Simulation summary

When Mn₃AsC (Pm3̄m) is calculated with GGA-PBE (remark: not the ground state), the net moment is 0.6 μB per atom. We ran GGA-PBEsol on La₂VAlO₆ (P4/mmm) and found that its energy of formation is -3.2 eV per atom. When fluorite-type LuH₂ is calculated with PET-OMat-S (machine-learned potential), the longitudinal speed of sound in a polycrystal is 4.225 km/s, the transverse speed of sound in a polycrystal is 2.504 km/s and the elastic Debye temperature is 376.9 K. In the lab, it shows a Debye temperature of 361 K. We ran GGA-PBEsol on Bi₂InGaO₆ (P6̄m2) and found that its bulk modulus is 148 GPa. We ran GGA-PBE on CaFe2HfO6 (R32) (remark: doubtful: it includes the strain energy of another functional's geometry) and found that its energy of formation is -2.1 eV per atom. When CuAu-ordered GaAlN₂ ((001) in-plane biaxial strain of +1%) is calculated with vdW-DF, the lowest optical phonon at the zone centre (negative if imaginary) is 250.8 cm⁻¹. When HfWO₅ (Pmc2₁) is calculated with GGA-PBEsol (remark: doubtful), the mean electron mass is 0.94 electron masses. We ran GGA-PBE on Hf2TiO6 (P-3m1) (on the lattice of Hf2ZrO6) and found that its mean electron mass is 2.27 electron masses. We ran GGA-PBE on GeC (P6̄m2) and found that its volume is 11 Å³ per atom. We ran GW (G0W0@PBE) on rutile GeO2 (P42/mnm) (+1.5% biaxial strain in the (001) plane) and found that its computed smallest direct gap is 2.903 eV. In experiments on unstrained GeO2 (rutile, P42/mnm), the band gap is 4.68 eV (10 K, optical absorption). We ran MACE-MPA-0 (machine-learned potential) on SrAlGe (P-6m2) and found that its lowest optical phonon at the zone centre (negative if imaginary) is -30.21 cm⁻¹. When Sn5GeSi10 (P2) is calculated with mBJ, the computed band gap is 0.5 eV.